r²SCAN with independent particles and HSE06's gap, where absorption reaches 1 per μm run on tetragonal BiMg₂K₂Sb [P4/nmm], gap: HSE06, wavelength: 589, thickness: 500 finished: photon energy at which the absorption coefficient reaches 1 μm⁻¹ = 1.43 eV
PBEsol+DMFT at 600 K with a fixed double counting, paramagnetic run on Fe3Co2Ni9P7 [P-6], double counting: fixed, kelvin: 600 finished: gap in the paramagnetic DMFT spectral function = 0.0 eV, mass enhancement m*/m from DFT+DMFT = 2.0, γ per formula unit (DMFT) = 90.7 mJ/(mol K²), DMFT long-time local moment along one axis in the paramagnetic state, maximum over sites = 0.8 μB, largest instantaneous local magnetic moment along one axis from DMFT = 1.88 μB
GGA-PBE run on hexagonal Zn₂Mn [P6/mmm] finished: cell volume per atom = 14.1 Å³/atom
r²SCAN+U ΔSCF, scaled to measurement run on monoclinic Lu₆Sr₄O₁₃ [P2₁/m] finished: estimated position of the lowest-energy 4f–5d absorption of divalent europium = 1.94 eV
GGA-PBE run on rhombohedral Pt₃Ca₂O₈ [R-3m] finished: cell volume per atom = 13.6 Å³/atom; vs observed: volume = 13.13 Å³/atom (diffraction)
r²SCAN+U+rVV10 run on trigonal ThMnI₆ [P-31c] finished: calculated Eg (direct) = 3.05 eV
r²SCAN run on hexagonal RuZr₆Sb₂ [P-62m] finished: ΔEf = -0.66 eV atom⁻¹
r²SCAN+U run on trigonal sodium hexafluorochromate(III) [P-31c] (remark: the magnetic order is undecided) finished: largest local moment = 2.41 μB, μ_0M_s = 0.26 T, energetic preference for ferromagnetism over the lowest-lying alternative ordering = 0.0 meV per magnetic atom
r²SCAN run on hexagonal Co₄BP [P-6] finished: density ρ = 7.95 g/cm^3, energy relative to the most stable decomposition products = 98 meV/atom, crystal binding energy relative to isolated atoms = 4.97 eV atom⁻¹, DOS at the Fermi level = 0.19 per eV per atom
r²SCAN run on orthorhombic IrRhMn [Imm2] finished: ΔEf = -0.23 eV atom⁻¹
GGA-PBE run on tetragonal Ni₃Ge [I4/mmm] finished: density ρ = 9.01 g/cm^3, energy relative to the most stable decomposition products = 47 meV/atom, crystal binding energy relative to isolated atoms = 4.74 eV atom⁻¹, DOS at the Fermi level = 0.60 per eV per atom
HSE run on tetragonal ordered CsSr₀.₅Ca₀.₅Bi [P-4m2] finished: calculated Eg (direct) = 1.64 eV
r²SCAN run on orthorhombic PdK₂As₂ [Cmcm] finished: ΔEf = -0.44 eV atom⁻¹
r²SCAN run on trigonal Ag₂Pd₆B [P-3m1] finished: ΔEf = -0.18 eV atom⁻¹
r²SCAN+rVV10 fit to orders run on tetragonal MnKAs [P4/nmm], transition: Néel finished: Curie–Weiss temperature ΘCW from exchange parameters fitted to magnetic orderings = -2026 K, magnon bandwidth from energy mapping = 135 meV, spin-wave velocity vsw from exchange constants fitted to different magnetic orders = 38.7 km s⁻¹
HSE run on tetragonal ordered BaHg₀.₅Cd₀.₅O₂ [P4/mmm] finished: calculated electronic band gap = 0.08 eV